Simulation summary

According to r2SCAN+rVV10, CuTiSbS$_4$ (C2/m) has a volume of 23 Å³/atom.
According to r2SCAN, Pt$_3$Ge$_5$ (C2/m) has a volume of 18 Å³/atom.
At the r2SCAN level, Cu$_3$AlO$_6$ (R-3m) shows a volume of 13 Å³/atom.
According to r2SCAN, Al$_5$RuO$_9$ (P321) has a volume of 9 Å³/atom.
At the r2SCAN+U level, RbAgFeF$_6$ (Pnma) shows a volume of 16 Å³/atom.
At the r2SCAN level, AuInHfO$_5$ (C2/c) shows a volume of 14 Å³/atom.
According to r2SCAN, Cs$_6$WAs$_4$ (P-43m) has a volume of 53 Å³/atom.
According to r2SCAN+rVV10, In$_2$V$_2$Te$_5$ (P6$_3$mc) has a volume of 29 Å³/atom.
According to r2SCAN, Co18Ni8Sn (Im-3m) has a volume of 11 Å³/atom.
At the r2SCAN level, MnCo$_2$As (P4/nmm) shows a volume of 13 Å³/atom.
At the r2SCAN level, Cs$_5$GeO$_3$(NH)(NH$_2$) (Pc) shows a volume of 23 Å³/atom.
At the r2SCAN+rVV10 level, Ti$_2$CN$_4$ (Pnma) shows a volume of 9 Å³/atom.
At the r2SCAN level, CoBe$_2$ (I4/mmm) shows a volume of 8 Å³/atom.
At the r2SCAN+rVV10 level, Cu$_4$(SO$_4$)Te (P2$_1$/c) shows a volume of 13 Å³/atom.
At the r2SCAN+rVV10 level, MgRu$_2$Se$_5$ (Pca2$_1$) shows a volume of 19 Å³/atom.
At the r2SCAN level, Zr$_2$TaFe$_6$ (R-3m) shows a volume of 14 Å³/atom.
At the r2SCAN level, Lu2MoN4 (Fd-3m) (no spin) shows a volume of 13 Å³/atom.
According to r2SCAN, BaHf5Sn3 (P-6m2) has a volume of 27 Å³/atom.
According to r2SCAN+rVV10, tungsten triselenide (P1) has a volume of 23 Å³/atom.
At the r2SCAN level, Au$_5$BO$_4$ (P-1) shows a volume of 15 Å³/atom.
At the r2SCAN level, TaGa$_7$ (P4/mmm) (NM calculation) shows a volume of 19 Å³/atom.
According to r2SCAN, Al$_2$SnSi$_2$ (Pmma) has a volume of 21 Å³/atom.
At the r2SCAN+rVV10 level, NaSnSiN$_3$ (Cc) (NM calculation) shows a volume of 13 Å³/atom.
At the r2SCAN+U level, Cu$_2$MnTiO$_6$ (P2/m) shows a volume of 10 Å³/atom.
According to r2SCAN, BaMnTaN3 (Fddd) has a volume of 15 Å³/atom.
At the r2SCAN level, SrCeEuYBi$_2$Au$_2$O$_{12}$ (P1) shows a volume of 15 Å³/atom.
According to r2SCAN+U+rVV10, Cs3MnBr5 (I4/mcm) has a volume of 38 Å³/atom. Experiment gives it a volume of 39.83 Å³/atom (diffraction).
At the r2SCAN+rVV10 level, IrAsS$_3$ (P2$_1$) shows a volume of 20 Å³/atom.
At the r2SCAN+rVV10 level, AgTaSb$_2$S$_6$ (Pmc2$_1$) shows a volume of 23 Å³/atom.
At the r2SCAN level, MgBO2F (P21/c) shows a volume of 9 Å³/atom.
According to r2SCAN+rVV10, AgBi2SbO6 (P-1) has a volume of 15 Å³/atom.
At the r2SCAN+U+rVV10 level, Bi$_2$VO$_4$ (P2$_1$/c) shows a volume of 15 Å³/atom.